Crystal; Symmetry; System; Theory; Remark; Result
rock-salt ScO; -; -; DFT (PBE); -; net magnetization 0.00 μ_B/atom
ZnIrZr; Pnma; (210) face; RPBE; on (210), nearest to Ir; RPBE dissociative adsorption energy of CH4 (adjacent fragments) 0.35 eV
K2Au2ZrTe4; C222; -; hybrid DFT (HSE06); -; calculated direct band gap 1.80 eV
TiAsTe; Immm; -; r²SCAN+rVV10; -; calculated band-gap energy 0.00 eV
Th3CsAs4; R-3m; (0001) face, alternative termination; DFT (r2SCAN); -; E_surf 0.70 J m-2
K2HfTeO6; Fm-3m; -; DFT (r2SCAN); -; formation energy -2.31 eV atom⁻¹
CuHf2Sb3; P-4m2; (110) face; r²SCAN+rVV10; -; vacuum work function 4.58 eV
FeWP2; P63/mmc; -; DFT (r2SCAN); -; "theoretical density 9.32 g/cm^3; decomposition energy (negative if stable) 25 meV per atom; cohesive energy (E_coh) 5.26 eV atom⁻¹; Fermi-level density of states 0.33 per eV per atom"
Ca3SrO4; I4/mmm; -; DFT (r2SCAN); -; high-frequency dielectric constant ε∞ (r2SCAN) 3.53
AgCdSb2O7; Imma; neutral O vacancy; DFT (r2SCAN); -; vacancy-induced Δμ_tot 1.99 Bohr magnetons
Eu2OF2; P-3m1; -; DFT (r2SCAN); the magnetic order is undecided; "largest local moment 6.70 Bohr magnetons; saturation magnetization 2.02 T; energy advantage of parallel spin alignment over the best alternative arrangement 1 meV per magnetic atom"
ZnF2; P3121; -; a hybrid's calculation of manganese's light (HSE06 ΔSCF on r²SCAN+U's structure, scaled to measurement); -; Mn²⁺ emission energy 2.09 eV